When Si (Fd-3m) is measured, the band gap is 1.12 eV (diamond cubic, 300 K, absorptance spectroscopy with Tauc analysis). When diamond cubic Si in Fd3̄m, No. 227 is calculated with DFT (PBEsol), the theoretical band gap is 0.46 eV.

We ran DFT (PBE) on the MgCdZnO₃ (112̄0) surface in P3m1, No. 156 (10.1 Å thick layer) and found that its CBM depth below vacuum is 4.47 eV.

When a tin atom occupying a bismuth lattice site in rhombohedral BiFeO₃ in R3c, No. 161 (1 of 6 replaced) is calculated with PBEsol+U, the total spin magnetic moment of the cell is 0.997 μ_B and the maximum atom-resolved spin moment is 4.186 μ_B.

When Cl substituting for Br in Na2BrF in P4/mmm (1 in 8) is calculated with TPSS, the theoretical maximum bandgap in the neighbourhood of the Fermi energy is 4.986 eV and the theoretical energy of the lowest unoccupied state relative to the highest occupied state is 4.986 eV.

In experiments on ZnS (phase not stated), the ionisation energy is 7.6 eV. When the 6H-ZnS (101̄0) surface (4.4 Å thick layer) is calculated with HSE06@PBE, the ionisation energy is 5.71 eV.

We ran optB88-vdW on the Co₄Pt₂Ni (100) surface in C2/m, No. 12 (12.7 Å thick layer) and found that its N(E) within ~0.2 eV of EF is 1.237 states/eV per atom, its degree of spin polarisation around EF is -67.75 % and its maximum atom-resolved spin moment is 1.906 μ_B.

When SrLaSi₄ in P2/c, No. 13 is calculated with DFT (PBE) (remark: doubtful: it includes the strain energy of another functional's geometry), the formation energy per atom is -0.50 eV/atom.

When undoped ZnTe (zinc blende, F-43m) is measured, the band gap is 2.25 eV. When an iodine atom occupying a tellurium lattice site in zinc blende ZnTe (1 of 16 replaced) is calculated with PBE+D3, the theoretical maximum bandgap in the neighbourhood of the Fermi energy is 1.112 eV and the theoretical energy of the lowest unoccupied state relative to the highest occupied state is 0.000 eV.

When WNbO₄ in Cmmm, No. 65 is calculated with optB88-vdW, the N(E) within ~0.2 eV of EF is 0.477 states/eV per atom.

When Ag (Fm-3m) is measured, the mean surface energy is 1.12 J/m² (at the melting point). We ran DFT-LDA on the hcp Ag (0001) surface (7.0 Å thick layer) (remark: doubtful: it includes the strain energy of another functional's geometry) and found that its γ_surf is 1.20 J/m2.

We ran DFT (PBE) on the KHg₂ (110) surface in Imma, No. 74 (6.7 Å thick layer) (remark: doubtful) and found that its N(E) within ~0.2 eV of EF is 0.547 states/eV per atom.

Experimentally, BiSeI (Pnma) has a smallest direct gap of 1.39 eV (film, room-temperature photoluminescence peak). We ran hybrid DFT (HSE06) on the BiSeI (010) surface in Pnma, No. 62 (4.2 Å thick layer) and found that its theoretical lowest direct bandgap is 2.703 eV.

When an atomically thin sheet of SnPtSe₄ in P2/c, No. 13 (layer number N = 1) is calculated with hybrid DFT (HSE06), the theoretical lowest direct bandgap is 2.057 eV.

We ran rSCAN on Li₆VBr₈ in Fm3̄m, No. 225 (remark: doubtful: it includes the strain energy of another functional's geometry) and found that its formation energy per atom is -1.75 eV/atom.

As measured, bulk LiCl (Fm-3m) has a band gap of 9.5 eV (approximate, exciton absorption not clearly separated, optical absorption). When the rock salt LiCl (001) surface (12.8 Å thick layer) is calculated with LAK, the theoretical lowest direct bandgap is 6.824 eV.

We ran optB88-vdW on Sn substituting for Sc in Ge2Sc2Te5 in P-3m1 (1 in 8) (remark: doubtful: it includes the strain energy of another functional's geometry) and found that its substitutional energy is 2.58 eV.

When CaNi₂As₂ in I4/mmm, No. 139 is calculated with DFT (PBE), the formation energy per atom is -0.67 eV/atom.

We ran MACE-MPA-0 (machine-learned potential) on a neutral copper interstitial defect in HgZnSeTe in R3m, No. 160 (28-atom supercell, referenced to the pure elements) and found that its formation energy E_f is 0.89 eV.

We ran r2SCAN+D3(BJ) on an atomically thin sheet of BiTeI in P3m1, No. 156 (2 monolayers) (remark: doubtful) and found that its ionisation energy is 6.15 eV.

We ran RPBE on CdZn₂O₃ in Cm, No. 8 and found that its volume per atom is 14.2 A^3/atom.

We ran DFT (PBEsol) on neutral antisite lithium on the antimony sublattice in hexagonal Li₃Sb (supercell of 24 atoms, under antimony-rich conditions) and found that its formation energy E_f is 4.70 eV.

We ran DFT-LDA on a neutral manganese vacancy in MnFeCoSi in F4̄3m, No. 216 (32-atom supercell, referenced to the pure elements) and found that its formation energy E_f is 0.63 eV.

When TaTi₃Si₄ in Fmmm, No. 69 is calculated with DFT (PBE), the density ρ is 6.054 g/cc, the mean NN distance is 2.612 angstrom, the unit-cell parameter a is 7.193 angstrom, the b-axis length is 7.577 angstrom, the length of lattice vector c is 8.794 angstrom and the average distance from Ti to its 12 nearest neighbors is 2.785 angstrom.

When a neutral tungsten vacancy in Ti₃W₃Sb₂ in R32, No. 155 (32-atom supercell, referenced to the pure elements) is calculated with DFT (r2SCAN) (remark: doubtful: it includes the strain energy of another functional's geometry), the formation energy E_f is 1.37 eV.

We ran PET-OMat-S (machine-learned potential) on CoRuNi₃Si₁₀ in Imm2, No. 44 and found that its formation energy per atom is -0.39 eV/atom.

When an atomically thin sheet of tetradymite-type Sb₂SeTe₂ (2 monolayers) is calculated with revPBE+D3, the CBM depth below vacuum is 4.25 eV.

We ran DFT (PBEsol) on the (10-10) surface of Li6AgZn in R-3m (3.9 Å film) and found that its vacuum work function is 2.66 eV.

In the lab, BiOI (P4/nmm) shows a band gap of 1.74 eV (matlockite, indirect). We ran HSE06@PBE on matlockite-type BiOI and found that its theoretical band gap is 2.34 eV.

When a neutral molybdenum vacancy in TiMoC₂ in R3̄m, No. 166 (28-atom simulation cell) is calculated with DFT (r2SCAN), the N(E) within ~0.4 eV of EF is 0.316 states/eV per atom.

As measured, CsO4Cl (F-43m) has a volume of 21.01 Å³/atom (diffraction). We ran DFT (PBE) on cubic CsO₄Cl and found that its volume per atom is 22.0 A^3/atom.

We ran PBE+D3(BJ) on an atomically thin sheet of MgZnAsCl in P3m1, No. 156 (3 monolayers) and found that its theoretical band gap is 0.00 eV.

In experiments on the (110) surface of InSb (F-43m), the electron affinity is 4.59 eV (single crystal, (110) face, photoelectric threshold minus gap). When the InSb-I (110) surface (9.2 Å thick layer) is calculated with r2SCAN+rVV10, the CBM depth below vacuum is 3.81 eV.